Calculated properties

CsCl-type RuAl by GGA-PBEsol (remark: doubtful: it includes the strain energy of another functional's geometry) → formation energy -0.61 eV per atom [lab value: formation enthalpy = -124 kJ/mol (give or take 0.017, by direct synthesis calorimetry)]
cubic perovskite BaZrO3, started as Amm2 by GGA-PBE → formation energy -3.28 eV per atom [lab value: formation enthalpy = -423.2 kcal/mol, or -3.67 eV/atom (298 K)]
Bi2O2Te (I4/mmm) by PET-OMat-S (machine-learned potential) → volume 20.8 Å³ per atom
B2 CoFe (Pm-3m), at 4.5 GPa by GGA-PBEsol → lattice parameter along the a axis 2.793 angstrom, crystal density 8.751 g/cm^3, mean nearest-neighbor separation 2.418 angstrom, shortest Co nearest-neighbour distance 2.418 angstrom, longest Co–neighbour distance in the first coordination sphere 2.418 angstrom, relative change in volume ΔV/V0 -1.948 % [lab value: CoFe (wairauite, Pm-3m) at ambient pressure: density = 8.2 g/cm³; CoFe (simple cubic, Pm-3m) at ambient pressure: a = 2.85 Å]
Co4Al3Fe (P4/mmm), +3% biaxial strain in the (100) plane by GGA-PBE → magnetic moment per atom 0.67 μB per atom
CuBiSbCl (P3m1) by PET-MAD-S 1.6+D3(BJ) (machine-learned potential) → volume 29.2 Å³ per atom
Rb2WCl6 (Fm-3m), on the lattice of Rb2WBr6 by GGA-PBEsol → bulk elastic modulus 3 GPa
TaZrN2 (P3m1), at 3 GPa by GGA-PBE → volume 14.0 Å³ per atom
Zn4SeTe3 (R3m), +0.75% uniaxial strain along [0001] by GGA-PBE → volume 28.1 Å³ per atom
NbSiO4 (Cmmm), at 6 GPa by SCAN → average DOS within approximately ±0.2 eV of the Fermi level 0.187 states/eV per atom
Sn3S2Se4 (R3), at 2 GPa by LDA → calculated minimum direct energy gap 0.627 eV
HfNbTi2O8 (Pmmm) by GGA-PBE → magnetic moment per atom 0.03 μB per atom
ordered Mg0.5Zn0.5O (P3m1), +1% biaxial strain in the (10-10) plane by GGA-PBE (remark: doubtful) → directionally averaged hole effective mass (harmonic mean) 0.762 m_e
half-Heusler LiZnN by CHGNet 0.3.0 (machine-learned potential) → min. optical phonon freq. at Γ (imag. as negative) 253.2 cm^-1
CdSnO3 (C2/m), -1% biaxial strain in the (001) plane by MACE-MPA-0 (machine-learned potential) → strain energy 1.253 meV per atom, average of the two in-plane principal stresses (tension taken as positive) -1.336 GPa
2H beta-GaSe, at 0.5 GPa by PET-OMAD-S+D3(BJ) (machine-learned potential) (remark: without LO-TO splitting) → highest phonon wavenumber at q = 0 (without LO–TO splitting) 310 cm^-1 [lab value: GaSe (hexagonal layered (beta), P63/mmc) at ambient pressure: highest zone-centre phonon = 306.4 cm⁻¹ (single crystal, Raman scattering)]